Calculations on a film with its surfaces parallel to the (101̄0) planes of RuZn₂Si (about 10 Å thick (on the ordered crystal's own axes), with Fe for the outermost Ru) with DFT-PBEsol yield a theoretical energy band gap of 0.00 eV.
With LAK, we obtain for cubic ordered Ta₀.₂₅Nb₀.₇₅B in Pm3̄m, #221 a theoretical energy band gap of 0.00 eV.
With hybrid DFT (HSE06), we obtain for the (110) surface of Ca2Pd2Au3 in C2/m (12.0 Å film) a theoretical energy band gap of 0.00 eV.
Calculations on orthorhombic La₄Ag₆CuNi in Fmm2, #42 with hybrid DFT (HSE06) yield a theoretical energy band gap of 0.00 eV.
With HSE12, we obtain for the (0 0 1) face of monoclinic Ta₃Nb₈ in C2/m, #12 (12.4 Å film) a theoretical energy band gap of 0.00 eV.
With sX-LDA, we obtain for the (1 0 0) face of orthorhombic FrAuSe in Cmcm, #63 (7.3 Å film) a theoretical energy band gap of 2.06 eV.
Calculations on a two-dimensional structure of monoclinic ordered In₀.₇₅Ga₀.₂₅Se in Cm, #8 (1 layer) with TASK yield a theoretical energy band gap of 2.60 eV.
With hybrid DFT (HSE06), we obtain for the (112̄0) face of rhombohedral Sr₃Ni₃Ga₄ in R3m, #160 (20.5 Å film) a theoretical energy band gap of 0.00 eV.
With SOGGA, we obtain for the (1 0 0) face of monoclinic Ta₂PtPd₄ in C2/m, #12 (8.9 Å film) a theoretical energy band gap of 0.00 eV.
With DFT (r2SCAN), we obtain for a film with its surfaces parallel to the (101) planes of LaSc₅Zn₄ (about 10 Å thick (on the ordered crystal's own axes), with Mg for the outermost Sc) a theoretical energy band gap of 0.00 eV.
Calculations on the (1 1 0) face of orthorhombic Cu₂CdSiS₂Te₂ in Fmm2, #42 (14.4 Å film) with hybrid DFT (HSE06) yield a theoretical energy band gap of 1.67 eV.
With AM05, we obtain for orthorhombic FeCoPd₂AsP in I2₁2₁2₁, #24 a theoretical energy band gap of 0.00 eV.
With DFT (LDA), we obtain for the (0 1 0) face of monoclinic CaMnF₆ in C2/m, #12 (8.6 Å film) a theoretical energy band gap of 0.43 eV.
Calculations on hexagonal Sc₂ZrO in P6₃/mmc, #194 with HISS yield a theoretical energy band gap of 0.00 eV.
With hybrid DFT (HSE06), we obtain for monoclinic SrLaCuSe₃ in P2₁/m, #11 a theoretical energy band gap of 1.54 eV.
Calculations on rhombohedral nickel dioxide in R3̄m, #166 with HSE06+D3 yield a theoretical energy band gap of 2.67 eV.
Calculations on the (1 0 0) face of tetragonal ZrAg₂ in I4/mmm, #139 (7.0 Å film) with hybrid DFT (HSE06) yield a theoretical energy band gap of 0.00 eV.
Calculations on a (110) film of CoGaGe (about 10 Å thick (on the ordered crystal's own axes), with Ni for the outermost Co) with HSEsol yield a theoretical energy band gap of 0.00 eV.
Calculations on the (110) surface of Fe4CoAl in P4/mmm (7.9 Å film) with DFT (r2SCAN) yield a theoretical energy band gap of 0.00 eV.
Calculations on orthorhombic SrCdH₄F₈ in F222, #22 with hybrid DFT (HSE06) yield a theoretical energy band gap of 7.94 eV.
Calculations on U4SbPN4 in Cmmm with hybrid DFT (HSE06) yield a theoretical energy band gap of 0.00 eV.
With HISS, we obtain for a sheet of KSnFI2 in P21/m (2 layers) a theoretical energy band gap of 3.66 eV.
Calculations on tetragonal CoPd₃ in P4/mmm, #123 with HSE12s yield a theoretical energy band gap of 0.00 eV.
Calculations on trigonal ScBN₂ in P3m1, #156 with DFT-PBEsol yield a theoretical energy band gap of 1.91 eV.
With DFT-PBEsol, we obtain for the (010) surface of CaZrO3 in Cmcm (5.2 Å film) a theoretical energy band gap of 1.90 eV.
With hybrid DFT (HSE06), we obtain for monoclinic Y₂RhSi₂ in C2/m, #12 a theoretical energy band gap of 0.00 eV.
With DFT (r2SCAN), we obtain for monoclinic Hf₆CN₅ in C2/m, #12 a theoretical energy band gap of 0.00 eV.
With HSE06+D3(BJ), we obtain for monoclinic HfZrTaTe₆ in Cm, #8 a theoretical energy band gap of 0.00 eV.
Calculations on tetragonal ordered InAs₀.₅Sb₀.₅ in I4̄2d, #122 with hybrid DFT (HSE06) yield a theoretical energy band gap of 0.25 eV. When InAs0.5Sb0.5 (alloy, zinc blende, F-43m) is measured, the band gap is 0.11 eV (film, 5 K, magneto-infrared transmission).
With hybrid DFT (HSE06), we obtain for monoclinic Mg₅BeS₃Te₃ in Cm, #8 a theoretical energy band gap of 3.08 eV.
With DFT-PBEsol, we obtain for rhombohedral RbCrSe₂ in R3m, #160 a theoretical energy band gap of 0.87 eV.
Calculations on a film with its surfaces parallel to the (100) planes of FeCo₄Ge (about 15 Å thick (on the ordered crystal's own axes), with Ir for the outermost Co) with hybrid DFT (HSE06) yield a theoretical energy band gap of 0.00 eV.